DFT results

According to SevenNet-0 (machine-learned potential), tetragonal NbO2 (niobium oxide) (space group I41/amd) (6 GPa) has an enthalpy relative to the fluorite phase of -44.43 meV/atom.
According to LDA, cubic Ta3Si (tantalum silicide) (space group Pm-3n) (keeping the V3Si lattice) has a density of states within about 0.2 eV of the Fermi energy of 0.719 states/eV per atom.
According to GGA-PBE, monoclinic Si7Ge4Sn3 (space group Cm) (+2.4% biaxial strain parallel to (010)) has a strain energy E_s of 12.22 meV/atom and a mean in-plane stress σ_∥ (positive = tensile) of 3.294 GPa.
According to GGA-PBE, 51R-SiC (space group R3m) has a volume of 10.5 Å^3/atom. As measured, SiC (R3m) has a volume of 10.34 Å³/atom (51-layer polytype, diffraction).
According to GGA-PBE, cubic BeY3PS4 (space group P-43m) has a bulk elastic modulus of 75 GPa.
According to GGA-PBEsol, rhombohedral Sn3Si7 (tin silicide) (space group R3m) (+1.5% biaxial strain parallel to (0001)) has a lattice constant a of 4.138 Å, a cell length c of 49.78 Å, a crystallographic density D_x of 3.730 g/cm^3, an average distance from each atom to its closest neighbor of 2.470 Å, a smallest first-neighbour distance of tin of 2.560 Å and a longest center-to-vertex distance in the Sn coordination polyhedron of 2.602 Å.
According to PBE+D3(BJ), HfSSe (space group P21/m) (+0.8% uniaxial strain along [001]) has a strain energy E_s of 0.517 meV/atom and a tension-positive uniaxial stress of 0.964 GPa.
At the PBE+D3 level, InAlN2 (space group Cm) (+3.6% uniaxial strain along [010], other dimensions held) shows an electron effective mass m* of 0.16 m₀.
At the PET-OMat-S (machine-learned potential) level, B1 TaC shows a G_VRH of 178.6 GPa, a Young's modulus (Voigt–Reuss–Hill average) of 452.4 GPa, an elastic constant C11 of 666.8 GPa, an elastic constant C12 of 151.2 GPa and an elastic constant C44 of 139.1 GPa. Experimentally, it has a shear modulus of 220 GPa (B1, 300 K), a Young's modulus of 560 GPa, a C11 of 595 GPa (B1, single crystal, ultrasonics), a C12 of 150 GPa (B1, single crystal, neutron data) and a C44 of 190 GPa (B1, single crystal, neutron data).
At the MACE-MPA-0 (machine-learned potential) level, NbW2MoC4 (space group Cmm2) shows an enthalpy of formation of -0.12 eV atom⁻¹.
According to CHGNet 0.3.0 (machine-learned potential), Ni4B3 (space group C2/c) (-2% biaxial strain in the (100) plane) has a volume of 8.4 Å^3/atom. Measurements on unstrained Ni4B3 (C2/c) find a volume of 8.52 Å³/atom (diffraction).
According to MACE-MPA-0 (machine-learned potential), tetragonal HfZr3O8 (hafnium zirconium oxide) (space group I-42m) has an energy per atom referenced to the P-4m2 atomic arrangement of -0.805 meV/atom.
At the GGA-PBEsol level, wurtzite CdSe (uniaxial [0001] strain of +3%) shows a calculated E_gap of 0.43 eV. In the lab, unstrained CdSe (P63mc) shows a band gap of 1.8 eV (295 K).
At the PBE+D3(BJ) level, SnMoS4 (space group P21/m) (-0.5% biaxial strain in the (001) plane) shows a lattice constant a of 5.992 Å, a lattice parameter b of 3.419 Å, a cell length c of 11.70 Å, a crystallographic density D_x of 4.809 g/cm^3, an average distance from each atom to its closest neighbor of 2.476 Å and a smallest first-neighbour distance of molybdenum of 2.401 Å.
According to HSEsol, CuBi2LaSe5 (space group P3m1) has a calculated E_gap of 0.59 eV.
According to RPBE, NaAs (space group P212121) (at 3 GPa) has a volume of 23.7 Å^3/atom.
According to GGA-PBEsol, rhombohedral InGa2AlO6 (indium gallium aluminum oxide) (space group R3) (uniaxial [11-20] strain of -1%) (remark: doubtful) has an orientationally averaged effective hole mass (harmonic average) of 1.592 m₀.
According to PET-OMat-S (machine-learned potential), MoVAl (space group I4mm) has a bulk elastic modulus of 162 GPa.
At the LDA level, AlSb (aluminum antimonide) shows a lattice constant a of 6.129 Å, a crystallographic density D_x of 4.290 g/cm^3, an average distance from each atom to its closest neighbor of 2.654 Å, a smallest first-neighbour distance of aluminum of 2.654 Å and a longest center-to-vertex distance in the Al coordination polyhedron of 2.654 Å. As measured, it has a = 6.136 Å (zincblende, 298 K) and a density of 4.28 g/cm³.
According to PBE+D3(BJ), trigonal SbTaAs2Cl2 (space group P3m1) has a volume of 22.6 Å^3/atom.
According to vdW-DF-cx, monoclinic MnCoB8 (manganese cobalt boride) (space group P2/m) (+3% biaxial strain parallel to (001)) has a net magnetization of 0.06 μB/atom.
According to GGA-PBE, monoclinic Ba2SrTi3O9 (barium strontium titanium oxide) (space group Pm) has an enthalpy of formation of -3.12 eV atom⁻¹.
According to HSE06@PBE, HgCl (space group I4/mmm) has a calculated E_gap of 3.26 eV. In experiments on HgCl (I4/mmm), the band gap is 3.5 eV.
According to rSCAN, trigonal Cs2PdC2 (cesium palladium carbide) (space group P-3m1) (remark: doubtful) has an orientationally averaged effective hole mass (harmonic average) of 0.617 m₀.
According to PET-OMat-S (machine-learned potential), Ta2MoC3 (space group C2/m) (+1.5% uniaxial strain along [001]) (remark: doubtful: the cells may differ in a second way, such as a distortion that only some of them made, so their differences needn't come from the stated change) has a strain energy E_s of 3.393 meV/atom and a tension-positive uniaxial stress of 6.312 GPa.
At the GGA-PBEsol level, a 2D form of VAsBr (isotropic in-plane strain of +1%) shows a net magnetization of 0.20 μB/atom.
According to LDA, a 2D form of HfSnSe10 (hafnium tin selenide) (remark: doubtful) has a WF of 5.56 eV.
According to GGA-PBE, monoclinic intermetallic V5Ni3Ga18 (space group Cm) has a net magnetization of 0.04 μB/atom.
At the RPBE level, cubic BaCaLuAsO6 (space group F-43m) shows a calculated lowest direct bandgap of 3.210 eV.
At the PET-OMAD-S (machine-learned potential) level, GaBSb2 (space group P-4m2) shows a volume of 22.7 Å^3/atom.
According to GGA-PBE, cubic CuAlCr4S8 (copper aluminum chromium sulfide) (space group F-43m) (+0.75% biaxial strain parallel to (001)) has a net magnetization of 0.86 μB/atom.
At the GGA-PBE level, KCrAs2O7 (space group C2) shows a volume of 18.4 Å^3/atom.